We ran HSE06@PBE on GaInO<sub>3</sub> (R-3, No. 148) (P = 4 GPa) and found that its calculated bandgap energy is 3.48 eV. In the lab, GaInO3 (β-Ga2O3 type, C2/m) at ambient pressure shows a band gap of 3.3 eV (approximate). When a sheet of YInTe2Cl2 (+2.4% biaxial strain in its plane) is calculated with hybrid DFT (HSE06), the calculated bandgap energy is 2.73 eV. We ran hybrid DFT (HSE06) on ordered ZnS<sub>0.4</sub>Se<sub>0.6</sub> (I-4m2, No. 119) and found that its calculated bandgap energy is 2.58 eV. When ZnS0.4Se0.6 (alloy, F-43m) is measured, the band gap is 2.83 eV (film, optical transmittance). We ran PBE0@PBE on SrLi<sub>4</sub>Se<sub>2</sub>Br<sub>2</sub> (P4/mmm, No. 123) (at the lattice parameters of Li<sub>4</sub>SrSe<sub>2</sub>I<sub>2</sub>) and found that its calculated bandgap energy is 4.29 eV. When InSc<sub>2</sub>YN<sub>4</sub> (Pmm2, No. 25) (+1.6% isotropic strain within the (001) plane) is calculated with HSEsol, the calculated bandgap energy is 1.75 eV. We ran SCAN on Ta5NbV2C8 (P2/m) (+1.5% uniaxial strain along [100]) and found that its calculated bandgap energy is 0.00 eV. We ran PBE0 on Al<sub>3</sub>GaZn<sub>6</sub>O<sub>12</sub> (Cm, No. 8) and found that its calculated bandgap energy is 3.93 eV. We ran DFT-PBEsol on Ni<sub>6</sub>Pd<sub>2</sub>Ge<sub>7</sub>Si (Pm, No. 6) (+1% isotropic strain within the (001) plane) and found that its calculated bandgap energy is 0.00 eV. We ran HSE06@PBE on Al$_{4}$BN$_{6}$Y (P3m1, no. 156) (at 3 GPa) and found that its calculated bandgap energy is 3.92 eV. When PbAs<sub>2</sub>S<sub>4</sub> (Pnma, No. 62) (-2.25% uniaxial strain parallel to [001]) is calculated with HSE06@PBE, the calculated bandgap energy is 1.34 eV. We ran GW (G0W0@PBE) on ordered Sn<sub>0.2</sub>Si<sub>0.8</sub>C (P3m1, No. 156) and found that its calculated bandgap energy is 1.54 eV. We ran DFT (r2SCAN) on SbTe (Fm-3m, No. 225) and found that its calculated bandgap energy is 0.00 eV. When W<sub>3</sub>NbS<sub>7</sub>Se (P3m1, No. 156) is calculated with DFT-PBEsol, the calculated bandgap energy is 0.00 eV. When Ca<sub>3</sub>PSb (Pmm2, No. 25) ((010) in-plane biaxial strain of -2.25%, no out-of-plane cell relaxation) is calculated with HSE06@PBE, the calculated bandgap energy is 0.80 eV. We ran PBE+D3(BJ) on antimony(III) oxide (P-3m1, No. 164) (P = 3 GPa) and found that its calculated bandgap energy is 0.38 eV. As measured, Sb2O3 (phase not stated) at ambient pressure has a band gap of 4.2 eV. When ordered Mg<sub>0.5</sub>Zn<sub>0.5</sub>O (P-4m2, No. 115) (+1% isotropic strain within the (001) plane) is calculated with GW (G0W0@PBE), the calculated bandgap energy is 3.56 eV. Experiment gives Mg0.5Zn0.5O (alloy) a band gap of 4.5 eV (film, metastable solid solution).